Calculated properties

GaBN$_2$ in R3m, rhombohedral was studied in PBEsol, where its static relative permittivity equals 10.9.

Within PBEsol, a (110)-oriented slab of NiFe (~9 Å thick ({100} of the parent cubic lattice)) (remark: doubtful) is found to have a spin polarization ratio near the Fermi energy of -69.99 %.

A neutral oxygen vacancy defect (next to 4 Al) in Al$_4$SiO$_8$ in C2/m, monoclinic (26-atom supercell, referenced to the pure elements) was studied in MACE-MPA-0+D3(BJ) (machine-learned potential), where its energy of formation equals 8.01 eV.

Within r²SCAN, CrF3 in R-3c is found to have a calculated widest band gap in the vicinity of the Fermi level of 2.049 eV and a calculated energy of the lowest unoccupied state relative to the highest occupied state of 2.049 eV.

MnFe$_2$Ni$_3$ in Pmmm, orthorhombic was studied in MEAM (force field), where its bulk modulus equals 174 GPa.

Within HSE06@PBE, the (1 1 0) surface plane of hafnium zirconate in I4$_1$/a, tetragonal (7.1 Å slab) is found to have a calculated E$_g$^dir of 5.641 eV.

In the lab, Cd0.6Mg0.4Te (alloy, F-43m) shows a band gap of 2.35 eV (film, 5 K). Within mBJ, Mg$_2$Cd$_3$Te$_5$ in Cm, monoclinic is found to have a calculated widest band gap in the vicinity of the Fermi level of 2.102 eV and a calculated energy of the lowest unoccupied state relative to the highest occupied state of 2.102 eV.

Within PBE+D3(BJ), lead on the indium site (site 3 of 3) in In$_3$GaS$_4$ in P3m1, trigonal (substitution level 1/12) is found to have a unit-cell parameter a of 3.820 Å, a cell length c of 16.09 Å, a ⟨d⟩ from the doped site to its 4 NNs of 2.762 Å and a volume change per atom of 1.410 %.

The (10$\bar{1}$0) surface plane of wurtzite zinc(II) sulfide in P6$_3$mc, hexagonal (6.6 Å slab) was studied in PBE (remark: doubtful: it includes the strain energy of another functional's geometry), where its surface formation energy equals 0.36 J m⁻².

Cadmium on the sodium site in anhydrous sodium sulfate-V (substitution level 1/8) was studied in PBEsol, where its total magnetization of the cell equals 0.999 μ_B and its largest local spin magnetic moment μ$_{spin}$ equals 0.363 μ_B.

Measurements on HfTiO4 (orthorhombic, Pbcn) find an optical gap of 3.42 eV (nanostructure, nanocrystalline sputtered film, allowed indirect transition, optical transmission). Within HSE06, the (100) surface of HfTiO4 in C2 (7.3 Å film) is found to have a calculated E$_{gap}$ of 4.76 eV.

Within PBE+D3(BJ), a 2D sheet of Ga$_2$SeS in P3m1, trigonal (3 layers thick) (remark: doubtful) is found to have an ionization potential of 5.65 eV.

The (010) surface of Y2Sc3N5 in Immm (9.3 Å film) was studied in PBEsol, where its ionization potential equals 3.34 eV.

The (001) surface of Ta3Ge5Si in C2 (13.5 Å film) was studied in PBE, where its electronic density of states near the Fermi level (within about 0.2 eV) equals 0.542 states/eV per atom.

Within r²SCAN, the (11$\bar{2}$0) surface plane of InAlPSb in R3m, rhombohedral (10.7 Å slab) is found to have a surface formation energy of 0.64 J m⁻².

A (001)-oriented slab of zirconium monocarbide (thickness ~9 Å, Hf replacing the outermost Zr atoms) was studied in PBEsol, where its electronic density of states near the Fermi level (within about 0.2 eV) equals 0.160 states/eV per atom.